Computed values

[HSE] Hf3SeS5, two-dimensional crystal: computed bandgap = 1.9 eV
[HSE] wurtzite InN (No. 186), (10-10)-oriented surface, 12.4 Å film: computed bandgap = 0.8 eV [lab value: bulk InN (P63mc): band gap 0.7 eV (300 K, direct)]
[HSEsol] LaSbOSe2 (No. 129) (remark: doubtful: the step to a band edge, which was taken from another method's bands, may not hold here): computed bandgap = 0.2 eV [lab value: band gap 1.0 eV (powder, diffuse reflectance)]
[SCAN] wurtzite Si0.5Ge0.5 (No. 186), (10-10)-oriented surface, 16.9 Å film, hydrogen-capped: computed bandgap = 0.9 eV [lab value: Si0.5Ge0.5 (alloy, amorphous): optical gap 1.43 eV (film, hydrogenated a-Si,Ge:H, about 50 at.% Ge, magnetron sputtered, Tauc plot)]
[PBE+D3(BJ)] LiBiCl4 (C2/m), sheet, 2 layers: computed bandgap = 2.9 eV
[GGA-PBE] Li4SnO4 (No. 2): computed bandgap = 1.5 eV
[GGA-PBE] MgCdZn4O6 (No. 156): computed bandgap = 0.3 eV
[HSE03] Ge5Si (No. 44), (010)-oriented surface, 18.2 Å film, hydrogen-capped: computed bandgap = 1.0 eV
[PBEsol+D3(BJ)] Sn2S3Se (Cm), sheet, 2 layers: computed bandgap = 0.9 eV
[HSE06@PBE] CdPbSSe (No. 160): computed bandgap = 1.0 eV
[PBE+D3(BJ)] Sn2Ge2Se5S3, two-dimensional crystal: computed bandgap = 0.4 eV
[GGA-PBE] TiNbB4 (No. 71): computed bandgap = 0.0 eV
[DFT-LDA] alpha-GeSe (Pnma): computed bandgap = 0.2 eV [lab value: band gap 1.2 eV (optical)]
[PBE+D3(BJ)] SnGe (Pmma), (001) surface, 12.5 Å film, hydrogen-capped: computed bandgap = 0.0 eV
[HSE06@PBE] W2MoS6 (Cm), sheet, 1 layer: computed bandgap = 2.3 eV
[HSE06@PBE] tetragonal BaWO4: computed bandgap = 6.4 eV